Calculated properties

EAM (force field) predicts that tetragonal Ta₂W (I4/mmm) has a lowest optical phonon at the zone centre (negative if imaginary) of 130.1 cm⁻¹.

GGA-PBEsol gives monoclinic YZn₂Si₂ (C2/m) a lowest optical phonon at the zone centre (negative if imaginary) of 100.0 cm⁻¹, an electron-phonon coupling constant λ of 0.491 and an electrons' mean free path at 300 K of 7.580 nm.

PET-MAD-S 1.6+D3(BJ) (machine-learned potential) predicts that monoclinic CdZn₃Hg₂S₅Se (Cm) ((001) in-plane biaxial strain of +2.4%) has a lowest optical phonon at the zone centre (negative if imaginary) of 10.31 cm⁻¹.

HSE gives monoclinic Cs₂Na₃LiBiAs (Pm) a mean distance from the Bi site to its 6 nearest neighbours of 3.155 Å.

HSE predicts that tetragonal Cu₃BiTe₄ (I4/mmm) has a volume of 24.4 Å³/atom.

GGA-PBEsol gives TaHfInC (P-3m1) a lowest optical phonon at the zone centre (negative if imaginary) of 51.63 cm⁻¹, a resistivity from phonons at 300 K (in the basal plane) of 28.27 μΩ cm, a resistivity from phonons at 300 K (along c) of 71.73 μΩ cm, an electron-phonon coupling constant λ of 0.321 and an electrons' mean free path at 300 K of 10.50 nm.

r²SCAN predicts that tetragonal PtPd₂Au (P4/mmm) has a resistivity times mean free path, ρλ (in the basal plane) of 6.472 10⁻¹⁶ Ω m² and a resistivity times mean free path, ρλ (along c) of 6.560 10⁻¹⁶ Ω m².

SevenNet-l3i5 (machine-learned potential) predicts that orthorhombic Mo₄Ir₃Pt (Fmm2) has a lowest optical phonon at the zone centre (negative if imaginary) of 64.19 cm⁻¹.

GGA-PBEsol predicts that monoclinic Rh₃Ni₂ (C2/m) has a volume of 12.3 Å³/atom.

r²SCAN predicts that trigonal B₄P₂AsSb (P3m1) (remark: doubtful: the gap is so narrow that the bands may be inverted) has an electron effective mass of 0.36 m_e.

MACE-MPA-0 (machine-learned potential) predicts that tetragonal ZnSc₂InN (P4/mmm) (constrained to the MgSc₂InN lattice) (remark: without LO-TO splitting) has a highest zone-center phonon of 277 cm-1.

LDA gives trigonal BaCdO₂ (P3₁21) a volume of 18.6 Å³/atom. In the lab, BaCdO2 (Pnma) shows a volume of 16.86 Å³/atom (diffraction).

PET-OMAD-S (machine-learned potential) predicts that tetragonal Ag₂ZnPbSe₄ (I-4) has an elastic constant C44 of 23.39 GPa, a Poisson's ratio (Hill average) of 0.362, a longitudinal speed of sound in a polycrystal of 3.377 km/s, a transverse speed of sound in a polycrystal of 1.572 km/s and an elastic Debye temperature of 177.1 K.

r2SCAN+D3(BJ)-ATM gives monoclinic Y₃Zn₂CdIn₆ (C2/m) (+1% uniaxial strain parallel to [010]) a density of states within about 0.4 eV of the Fermi level of 0.329 states/eV per atom, an energy relative to the unstrained cell of 0.768 meV/atom and a uniaxial stress, positive in tension of 1.085 GPa.

HSE predicts that NiAs-type IrSn (P6₃/mmc) ((11-20) in-plane biaxial strain of +1%) has a calculated band gap of 0.00 eV.

HSE predicts that SrAg2PbGe (C2) has a calculated band gap of 0.00 eV.

GGA-PBEsol predicts that tetragonal HfPd₂Cu (I4/mmm) has a lowest optical phonon at the zone centre (negative if imaginary) of 139.3 cm⁻¹, a resistivity from phonons at 300 K (in the basal plane) of 10.79 μΩ cm, a resistivity from phonons at 300 K (along c) of 8.516 μΩ cm, an electron-phonon coupling constant λ of 0.173 and an electrons' mean free path at 300 K of 14.36 nm.

GAM gives orthorhombic TaZrC₂ (Pmmn) a density of states within about 0.2 eV of the Fermi level of 0.280 states/eV per atom.

vdW-DF-cx predicts that monoclinic ordered K₀.₅Rb₀.₅LiCdO₂ (Cm) (remark: doubtful: it includes the strain energy of another functional's geometry) has a formation energy of -1.40 eV/atom.

GGA-PBEsol gives MgPb2Se3 (P-3m1) (-2.4% biaxial strain in the (0001) plane) an energy relative to the unstrained cell of 8.009 meV/atom and a mean in-plane stress, positive in tension of -2.103 GPa.

LDA predicts that monoclinic AlGa₅Te₆ (Cm) has a hole mass (harmonic mean over directions) of 0.239 m_e and an energy of mixing from GaTe and AlTe in the C2/m structure of -3.689 meV/atom.

GGA-PBEsol gives orthorhombic HfTaPdSb₃ (I2₁2₁2₁) a density of states within about 0.4 eV of the Fermi level of 0.578 states/eV per atom and a highest zone-centre vibration of the computed cell of 206.5 cm⁻¹.

GGA-PBEsol predicts that Lu2Mn3NiSn4 (C222) (on the lattice of Lu2Mn3NiGe4) has a magnetic moment of 0.48 μB/atom.

HSE predicts that In2Ga2Al2SbAs5 (P1) has a mean distance from Sb to its 4 nearest neighbours of 2.668 Å.